YB3O6 (Cc) by r²SCAN => enthalpy of formation -2.87 eV per atom
cubic Mg3NiO4 (No. 221) by r2SCAN+U => volumetric mass density 4.38 g cm⁻³, formation energy with respect to competing phases -12 meV per atom
CoThI4Br2 (C2/m) by r2SCAN+U => volumetric mass density 4.52 g cm⁻³, formation energy with respect to competing phases 39 meV per atom
Ca3Zn5Ge (Ima2) by PBEsol => enthalpy of formation -0.38 eV per atom
Nb2Ni3Ga (P63/mmc) by r²SCAN => enthalpy of formation -0.33 eV per atom
triclinic NHCl4 (No. 2) by r2SCAN+D4 => formation energy with respect to competing phases 309 meV per atom
betaII-Li2FeSiO4 by a test of r2SCAN+U's magnetic order (no splitting calculated) => HSE06 mean altermagnetic band splitting 0.000 eV
CsNdCdTe3 (Cmcm) by r²SCAN => enthalpy of formation -1.34 eV per atom
monoclinic TlCrCl3 (No. 15) by HSE06 => theoretical min. direct gap 3.13 eV
LiNbF6 (R-3) by r²SCAN => volume per atom 13.4 Å^3/atom
Cs2NiO3 (Cmcm) by r2SCAN+rVV10 => volume per atom 21.5 Å^3/atom
trigonal Ba3Fe2RuO9 (No. 164) by r²SCAN => maximum magnetic moment on an individual atom 3.77 μB, Js 0.25 T, energy of the lowest non-ferromagnetic order relative to the ferromagnetic state -54.7 meV per magnetic atom
CsMnBr3 (P63/mmc) by r2SCAN+U => maximum magnetic moment on an individual atom 4.56 μB, Js 0.00 T, energy of the lowest non-ferromagnetic order relative to the ferromagnetic state -20 meV per magnetic atom; vs experimental value: ordered moment = 3.3 μB (for Mn, extrapolated to 0 K, by neutron scattering)
orthorhombic Cs2SrMgBi2 (No. 26) by r2SCAN+rVV10 => volumetric mass density 5.64 g cm⁻³, formation energy with respect to competing phases 33 meV per atom, cohesive energy Ec 2.48 eV per atom
cubic RhPd3Zn4 (No. 229) by r²SCAN => volume per atom 13.7 Å^3/atom
rhombohedral BiCuS2 (No. 166) by r2SCAN+rVV10 => volume per atom 19.6 Å^3/atom; vs experimental value: BiCuS2 (Pnma): volume = 21.81 Å³/atom (diffraction)